Simulation summary

According to r2SCAN, Sr3Ag2Sn4 (space group C2/m) has a field gradient Vzz (Ag) of 2.05 ×10²¹ V/m² and a field gradient's asymmetry (Ag) of 0.19. At the r2SCAN+rVV10 level, C22H30CuN4O14S2 (space group P-1) shows a field gradient Vzz (Cu) of -10.4 ×10²¹ V/m², a field gradient's asymmetry (Cu) of 0.22, a quadrupole coupling size (Cu) of 55.2 MHz, a highest NQR line (Cu) of 27.8 MHz, a field gradient Vzz (S) of 0.90 ×10²¹ V/m² and a field gradient's asymmetry (S) of 0.68. At the r2SCAN level, Ca2Cu3ZnGa4 (space group P-4m2) shows a field gradient Vzz (Ca) of 1.17 ×10²¹ V/m², a field gradient's asymmetry (Ca) of 0.18, a quadrupole coupling size (Ca) of 1.15 MHz, a highest NQR line (Ca) of 0.247 MHz, a field gradient Vzz (Zn) of -0.59 ×10²¹ V/m² and a field gradient's asymmetry (Zn) of 0.00. At the r2SCAN level, Mn4Ge2CN (space group P-3m1, No. 164) shows a field gradient Vzz (Ge) of -15.9 ×10²¹ V/m², a field gradient's asymmetry (Ge) of 0.29, a quadrupole coupling size (Ge) of 75.4 MHz, a highest NQR line (Ge) of 12.5 MHz, a field gradient Vzz (C) of -0.34 ×10²¹ V/m² and a field gradient's asymmetry (C) of 0.02. At the r2SCAN level, Ca2CuAu3Sn4 (space group P-4m2, No. 115) shows a field gradient Vzz (Ca) of 0.96 ×10²¹ V/m², a field gradient's asymmetry (Ca) of 0.10, a quadrupole coupling size (Ca) of 0.952 MHz, a highest NQR line (Ca) of 0.204 MHz, a field gradient Vzz (Cu) of -0.80 ×10²¹ V/m² and a field gradient's asymmetry (Cu) of 0.00. According to r2SCAN, Ni12Al3Sb (space group P4/mmm, No. 123) has a field gradient Vzz (Sb) of 6.27 ×10²¹ V/m², a field gradient's asymmetry (Sb) of 0.00, a quadrupole coupling size (Sb) of 82.3 MHz and a highest NQR line (Sb) of 24.7 MHz. According to r2SCAN, RbK2ScV2O8 (space group P-3m1, No. 164) has a field gradient Vzz (Rb) of -3.99 ×10²¹ V/m², a field gradient's asymmetry (Rb) of 0.00, a quadrupole coupling size (Rb) of 12.9 MHz, a highest NQR line (Rb) of 6.43 MHz, a field gradient Vzz (K) of 0.095 ×10²¹ V/m² and a field gradient's asymmetry (K) of 0.00. According to r2SCAN, Sc2TiTaN4 (space group P2/m, No. 10) has a field gradient Vzz (Ti) of -1.01 ×10²¹ V/m², a field gradient's asymmetry (Ti) of 0.45, a quadrupole coupling size (Ti) of 6.00 MHz, a highest NQR line (Ti) of 1.26 MHz, a field gradient Vzz (Ta) of 3.82 ×10²¹ V/m² and a field gradient's asymmetry (Ta) of 0.89. At the r2SCAN+rVV10 level, Ba4PCl5 (space group Immm, No. 71) shows a field gradient Vzz (P) of 1.82 ×10²¹ V/m² and a field gradient's asymmetry (P) of 0.64. At the r2SCAN+rVV10 level, FrNaCdSe2 (space group I-4m2, No. 119) shows a field gradient Vzz (Fr) of 1.02 ×10²¹ V/m², a field gradient's asymmetry (Fr) of 0.00, a field gradient Vzz (Na) of 0.007 ×10²¹ V/m², a field gradient's asymmetry (Na) of 0.00, a quadrupole coupling size (Na) of 0.018 MHz and a highest NQR line (Na) of 0.009 MHz. According to r2SCAN, ScRhAs (space group P-62m, No. 189) has a field gradient Vzz (Sc) of -0.86 ×10²¹ V/m², a field gradient's asymmetry (Sc) of 0.60, a quadrupole coupling size (Sc) of 4.59 MHz, a highest NQR line (Sc) of 0.947 MHz, a field gradient Vzz (Rh) of 2.54 ×10²¹ V/m² and a field gradient's asymmetry (Rh) of 0.79. According to r2SCAN, Sc3Zr2Cu3 (space group Immm) has a field gradient Vzz (Zr) of 10.6 ×10²¹ V/m², a field gradient's asymmetry (Zr) of 0.03, a quadrupole coupling size (Zr) of 45.1 MHz and a highest NQR line (Zr) of 13.5 MHz. According to r2SCAN, SrNiSi (space group Pnma) has a field gradient Vzz (Sr) of -4.43 ×10²¹ V/m², a field gradient's asymmetry (Sr) of 0.75, a quadrupole coupling size (Sr) of 32.6 MHz, a highest NQR line (Sr) of 5.18 MHz, a field gradient Vzz (Ni) of -3.17 ×10²¹ V/m² and a field gradient's asymmetry (Ni) of 0.71. At the r2SCAN+rVV10 level, BaAgScTe2Se (space group Cmcm) shows a field gradient Vzz (Ag) of -0.56 ×10²¹ V/m², a field gradient's asymmetry (Ag) of 0.86, a field gradient Vzz (Ba) of -1.37 ×10²¹ V/m², a field gradient's asymmetry (Ba) of 0.62, a quadrupole coupling size (Ba) of 7.81 MHz and a highest NQR line (Ba) of 4.15 MHz. According to r2SCAN, AmB2O4Cl (space group P-1, No. 2) has a field gradient Vzz (Cl) of -4.10 ×10²¹ V/m², a field gradient's asymmetry (Cl) of 0.88, a quadrupole coupling size (Cl) of 8.09 MHz and a highest NQR line (Cl) of 4.54 MHz. At the r2SCAN level, Li8TaNb7O24 (space group R3) shows a field gradient Vzz (Ta) of 6.59 ×10²¹ V/m², a field gradient's asymmetry (Ta) of 0.00, a quadrupole coupling size (Ta) of 505 MHz and a highest NQR line (Ta) of 108 MHz. At the r2SCAN level, Ni5CuSb2 (space group I4/mmm, No. 139) shows a field gradient Vzz (Cu) of -5.36 ×10²¹ V/m², a field gradient's asymmetry (Cu) of 0.00, a quadrupole coupling size (Cu) of 28.5 MHz, a highest NQR line (Cu) of 14.2 MHz, a field gradient Vzz (Sb) of 2.82 ×10²¹ V/m² and a field gradient's asymmetry (Sb) of 0.83. According to r2SCAN, Y4CSeS2 (space group P2/m, No. 10) has a field gradient Vzz (C) of 0.17 ×10²¹ V/m², a field gradient's asymmetry (C) of 0.45, a field gradient Vzz (Se) of 2.23 ×10²¹ V/m² and a field gradient's asymmetry (Se) of 0.87. According to r2SCAN+rVV10, Rb2LiVTe4 (space group Fddd, No. 70) has a field gradient Vzz (Rb) of 1.43 ×10²¹ V/m², a field gradient's asymmetry (Rb) of 0.06, a quadrupole coupling size (Rb) of 4.61 MHz, a highest NQR line (Rb) of 2.31 MHz, a field gradient Vzz (Li) of -0.045 ×10²¹ V/m² and a field gradient's asymmetry (Li) of 0.38. According to r2SCAN, Ta4V2Ge3C3 (space group C2/c) has a field gradient Vzz (V) of 0.74 ×10²¹ V/m², a field gradient's asymmetry (V) of 0.50, a quadrupole coupling size (V) of 0.933 MHz and a highest NQR line (V) of 0.195 MHz. At the r2SCAN+rVV10 level, MgIn2Te4 (space group I-4) shows a field gradient Vzz (Mg) of -0.092 ×10²¹ V/m², a field gradient's asymmetry (Mg) of 0.00, a quadrupole coupling size (Mg) of 0.445 MHz, a highest NQR line (Mg) of 0.133 MHz, a field gradient Vzz (Te) of -30.8 ×10²¹ V/m² and a field gradient's asymmetry (Te) of 0.60. According to r2SCAN, Zr2Cu (space group I4/mcm) has a field gradient Vzz (Zr) of -8.22 ×10²¹ V/m², a field gradient's asymmetry (Zr) of 0.47, a quadrupole coupling size (Zr) of 35.0 MHz, a highest NQR line (Zr) of 10.1 MHz, a field gradient Vzz (Cu) of 1.48 ×10²¹ V/m² and a field gradient's asymmetry (Cu) of 0.00. At the r2SCAN level, Ba2Mg5Ag4 (space group Fmmm, No. 69) shows a field gradient Vzz (Ba) of -3.97 ×10²¹ V/m², a field gradient's asymmetry (Ba) of 0.93, a quadrupole coupling size (Ba) of 22.6 MHz, a highest NQR line (Ba) of 12.9 MHz, a field gradient Vzz (Ag) of 4.16 ×10²¹ V/m² and a field gradient's asymmetry (Ag) of 0.14. According to r2SCAN, Ca3Pd2Ge2 (space group Pbcm, No. 57) has a field gradient Vzz (Pd) of 15.4 ×10²¹ V/m², a field gradient's asymmetry (Pd) of 0.42, a quadrupole coupling size (Pd) of 245 MHz and a highest NQR line (Pd) of 71.3 MHz. According to r2SCAN, GeSiON2 (space group P21) has a field gradient Vzz (Ge) of 2.97 ×10²¹ V/m², a field gradient's asymmetry (Ge) of 0.47, a quadrupole coupling size (Ge) of 14.1 MHz, a highest NQR line (Ge) of 2.31 MHz, a field gradient Vzz (Si) of -0.69 ×10²¹ V/m² and a field gradient's asymmetry (Si) of 0.17. At the r2SCAN level, LaTa2Ir2 (space group I4/mmm, No. 139) shows a field gradient Vzz (La) of 4.11 ×10²¹ V/m², a field gradient's asymmetry (La) of 0.00, a quadrupole coupling size (La) of 20.5 MHz, a highest NQR line (La) of 4.39 MHz, a field gradient Vzz (Ta) of 16.6 ×10²¹ V/m² and a field gradient's asymmetry (Ta) of 0.00. At the r2SCAN level, Hf2SbAs (space group R3m) shows a field gradient Vzz (Sb) of -0.40 ×10²¹ V/m², a field gradient's asymmetry (Sb) of 0.00, a quadrupole coupling size (Sb) of 5.30 MHz, a highest NQR line (Sb) of 1.59 MHz, a field gradient Vzz (As) of 1.77 ×10²¹ V/m² and a field gradient's asymmetry (As) of 0.00. According to r2SCAN, Dy2B4C (space group Immm, No. 71) has a field gradient Vzz (C) of -2.01 ×10²¹ V/m² and a field gradient's asymmetry (C) of 0.73. According to r2SCAN, marcasite FeTe2 (space group Pnnm) has a field gradient Vzz (Fe) of -2.43 ×10²¹ V/m², a field gradient's asymmetry (Fe) of 0.53, a field gradient Vzz (Te) of 34.3 ×10²¹ V/m² and a field gradient's asymmetry (Te) of 0.39. When it is measured, the field gradient asymmetry is 0.2 (for Fe, give or take 0.1, at 4.2 K, by Mössbauer spectroscopy in a field, on a polycrystal). According to r2SCAN+U, Sr4Fe3MoO12 (space group P4/mmm, No. 123) has a field gradient Vzz (Sr) of -1.78 ×10²¹ V/m², a field gradient's asymmetry (Sr) of 0.17, a quadrupole coupling size (Sr) of 13.1 MHz, a highest NQR line (Sr) of 2.18 MHz, a field gradient Vzz (Mo) of -0.95 ×10²¹ V/m² and a field gradient's asymmetry (Mo) of 0.00. According to r2SCAN+rVV10, CsUPo2 (space group P63/mmc, No. 194) has a field gradient Vzz (Cs) of -8.25 ×10²¹ V/m², a field gradient's asymmetry (Cs) of 0.00, a quadrupole coupling size (Cs) of 0.685 MHz, a highest NQR line (Cs) of 0.147 MHz, a field gradient Vzz (Po) of 0.094 ×10²¹ V/m² and a field gradient's asymmetry (Po) of 0.00. At the r2SCAN level, Ba2BiCuO6 (space group I4/mmm, No. 139) shows a field gradient Vzz (Ba) of 0.64 ×10²¹ V/m², a field gradient's asymmetry (Ba) of 0.00, a quadrupole coupling size (Ba) of 3.66 MHz, a highest NQR line (Ba) of 1.83 MHz, a field gradient Vzz (Bi) of -44.8 ×10²¹ V/m² and a field gradient's asymmetry (Bi) of 0.00.